Calculated properties

TASK gives a Ge dopant on a Ga site (Ge$_\text{Ga}$) in Ir$_2$Ni$_5$Ga intermetallic (space group Fmmm, No. 69) (1 in every 4 substituted) a density of states within about 0.4 eV of the Fermi level of 1.242 states/eV per atom.
r²SCAN predicts that As substituting for Ge (4-fold site) in ZrCuGe2 (space group P4/nmm) (1 in 16) has a density of states within about 0.4 eV of the Fermi level of 0.319 states/eV per atom.
r²SCAN predicts that a neutral vacant Rh site (Va$_\text{Rh}$) in SrRhSn intermetallic (space group P4/nmm, No. 129) (24-site supercell, all Δμ = 0 relative to the elemental phases) has a defect formation energy of 1.0 eV.
BLYP predicts that a Co dopant on a Ni site (Co$_\text{Ni}$) in titanium nickel phosphide Ti$_5$Ni$_4$P$_4$ (space group P$\bar{1}$, No. 2) (1 in every 8 substituted) has a density of states within about 0.4 eV of the Fermi level of 0.716 states/eV per atom.
GGA-PBEsol gives the (001) facet of molybdenum iridium nickel germanide Mo$_2$IrNiGe$_2$ (space group P$\bar{4}$m2, No. 115) (6.3 Å thick layer) a density of states within about 0.2 eV of the Fermi level of 0.959 states/eV per atom, a spin polarisation near the Fermi level of 22.69 % and a largest spin moment on one atom of 0.721 μB.
PBEsol+DMFT gives Mn3FeAl2B4 (space group Cm) a largest lasting moment of a d shell in the paramagnet of 0.773 μB, a largest instantaneous moment of a d shell of 1.967 μB and a mass enhancement of the quasiparticles of 1.944.
PBEsol+U predicts that Zn3Se2Te (space group I-4m2) has a calculated band gap of 1.2 eV.
r²SCAN gives CrTiLiKSe$_4$ (space group P2/m, No. 10) a net moment of 0.5 μB/atom.
GGA-PBEsol predicts that the (11-20) surface of Sc2Zr3Zn2 (space group R3m) (9.5 Å film) has a work function of 3.8 eV.
GGA-PBEsol gives Mg3Zn8Al (space group R3m) (remark: doubtful) a density of states within about 0.4 eV of the Fermi level of 0.275 states/eV per atom.
PET-MAD-S 1.6 (machine-learned potential) gives the (10$\bar{1}$0) facet of AgGa$_3$Al intermetallic (space group P6$_3$mc, No. 186) (7.7 Å thick layer) a surface energy of 0.7 J/m2.
GGA-PBEsol gives the (010) facet of CoPt$_5$ intermetallic (space group Cmmm, No. 65) (11.6 Å thick layer) a density of states within about 0.2 eV of the Fermi level of 1.356 states/eV per atom, a spin polarisation near the Fermi level of -30.30 % and a largest spin moment on one atom of 2.053 μB.
GGA-PBEsol gives Pb$_2$MgSSe$_2$ (space group P3m1, No. 156) (remark: doubtful: the gap is so narrow that the bands may be inverted) a mean electron mass of 0.23 m_e.
GGA-PBEsol gives a Sb dopant on a Si site (Sb$_\text{Si}$) (site 5 of 5) in Sn$_3$Si$_5$C$_6$Ge$_2$ (space group P1, No. 1) (1 in every 10 substituted) (remark: doubtful: the cells may differ in a second way, such as a distortion that only some of them made, so their differences needn't come from the stated change) a substitution energy of 1.2 eV.
GGA-PBEsol predicts that the (11$\bar{2}$0) facet of Ru$_3$CuAl$_2$ intermetallic (space group P$\bar{3}$m1, No. 164) (4.2 Å thick layer) has a work function of 4.6 eV.
r²SCAN predicts that neutral antisite Ga on the Hf sublattice (Ga$_\text{Hf}$) (site 2 of 2) in hafnium copper gallium carbide Hf$_4$CuGaC$_2$ (space group P$\bar{6}$m2, No. 187) (supercell size: 32 atoms) has a mean outward shift of the defect site's first shell of neighbours of 0.036 Å and a largest shift of a host atom of 0.389 Å.
GGA-PBEsol predicts that FeNi$_2$ intermetallic (space group I4/mmm, No. 139) (remark: without LO-TO splitting) has a top optical phonon of 297 cm-1.
In experiments on V5S8 (C2/m), the ordered moment is 1.5 μB (for V, neutron diffraction). HSE predicts that the vanadium sulfide V$_5$S$_8$ (space group C2/m, No. 12) (remark: doubtful: the moment doesn't fit the electron count, so bands are partly filled on this k-mesh) has a calculated gap between filled and empty levels of 0.000 eV and a largest spin moment on one atom of 1.749 μB.
r²SCAN+rVV10 gives the (010) facet of nickel gallium phosphide Ni$_2$GaP (space group P2$_1$/c, No. 14) (8.4 Å thick layer) a surface energy of 1.7 J/m2.
PBEsol+DMFT predicts that a neutral vacant Se site (Va$_\text{Se}$) in MoSSe (space group Pmma, No. 51) (supercell size: 24 atoms) has a largest lasting moment of a d shell in the paramagnet of 0.083 μB and a largest instantaneous moment of a d shell of 1.777 μB.
GGA-PBEsol gives the (001) surface of BiGaO3 (space group Pnma) (10.8 Å film) (remark: doubtful: the cells may differ in a second way, such as a distortion that only some of them made, so their differences needn't come from the stated change) a surface energy of 0.6 J/m2.
OFR2 predicts that Mg$_8$Pd$_2$Sn$_3$ intermetallic (space group Cmmm, No. 65) (remark: doubtful: it includes the strain energy of another functional's geometry) has an energy of formation of -0.3 eV/atom.
HSE12s gives the (10$\bar{1}$0) facet of La$_3$Ir$_2$PtSn$_3$ intermetallic (space group P$\bar{6}$2m, No. 189) (19.4 Å thick layer) (remark: doubtful: it includes the strain energy of another functional's geometry) a surface energy of 1.1 J/m2.
r²SCAN gives a Zn dopant on an In site (Zn$_\text{In}$) (next to 2 As and 2 Sb) in GaIn$_3$As$_3$Sb (space group Pm, No. 6) (1 in every 12 substituted) a lattice constant a of 7.497 Å, a lattice constant b of 4.240 Å, a lattice constant c of 7.521 Å, a mean distance from the doped site to its 4 nearest neighbours of 2.531 Å and a change in volume per atom of -1.890 %.